Compound	Symmetry	Case	Theory	Remark	Result	measured
S3Ta	No. 12	-	r2SCAN+D4	-	bulk elastic modulus 37 GPa	-
GaMg2O6Sb	No. 146	-	r²SCAN	-	formation energy per atom -2.29 eV per atom	-
Pr2Ir3Al	P63/mmc	-	GGA-PBEsol	-	shear modulus of elasticity 66 GPa; Young's modulus 175 GPa	-
wurtzite CdTe	-	(11-20) facet	the study of adsorption in HSE06 (starting from r2SCAN+rVV10's structures)	-	HSE06 adsorption energy of CO -0.10 eV	-
Pt4U	No. 74	-	r²SCAN	-	largest atomic magnetic moment 1.69 μB; saturation magnetisation μ_0M_s 0.00 T; magnitude of the spin polarization at the Fermi level 0.00 %; lowest energy among non-FM spin configurations, referenced to FM -15 meV per magnetic atom	-
O32TiY15	No. 8	-	r²SCAN	-	theoretical band gap E_g 0.69 eV	-
InAsTe	Pnma	neutral In vacancy, In-rich	r2SCAN+rVV10	-	E_f 1.97 eV	-
Dy2Re2Si2B	C2/m	-	r²SCAN	-	atomic volume 17.4 Å3/atom	-
Mg2ZnTe3	Cc	(010) surface	HSE06, as a correction to r2SCAN	-	HSE06 electron affinity 3.34 eV; HSE06 ionization potential of the most stable surface 6.19 eV	-
CdCuZr	No. 63	(111) facet	r²SCAN	-	work function 4.06 eV	-
Sr2Ag16Hg	R3m	-	r²SCAN	-	formation energy per atom -0.11 eV per atom	-
Al3InP4	No. 215	substitutional Pb on the P site	r2SCAN, against HSE06's band edges	-	donor transition level below the conduction band minimum 1.69 eV; defect acceptor level above the valence band edge 1.31 eV; depth of the deepest CTL from the closest band edge 1.10 eV	-
Ge2V	No. 180	-	GGA-PBEsol	-	shear modulus of elasticity 113 GPa; Young's modulus 271 GPa	-
Br2O8Pr2Zr3	No. 60	(110) facet	r²SCAN	4f levels left out	ionization potential (IP) 6.59 eV	-
HfSe4Ta	No. 6	-	r²SCAN	-	shear modulus of elasticity 19 GPa; Young's modulus 47 GPa	-
Fe2Mn3	No. 166	(11-26) facet	r²SCAN	-	work function 3.82 eV	-
Ru4BeSi3	I4/mmm	-	r²SCAN	−2.16 eV and −2.07 eV on other faces	r²SCAN adsorption energy of CO -0.894 eV	-
GeIn2Li2Se6	No. 9	-	r²SCAN	-	shear modulus of elasticity 15 GPa; Young's modulus 38 GPa	-
AuBiO2	No. 166	-	r²SCAN	-	bulk elastic modulus 108 GPa	-
GaIn31O48	No. 146	-	r2SCANh	-	atomic volume 12.5 Å3/atom	-
Mn2O5Sr2	No. 55	-	r2SCAN+rVV10	-	magnetization M 0.00 μB per atom	-
CaMoO3	No. 62	-	r2SCAN+U	-	atomic volume 12.0 Å3/atom	volume 11.84 Å³/atom (diffraction)
MnO3Si	No. 15	(010) facet	r²SCAN	-	surface energy per unit area 0.88 J/m²	-
fcc Y	-	(110) facet	r²SCAN	-	surface energy per unit area 1.10 J/m²	-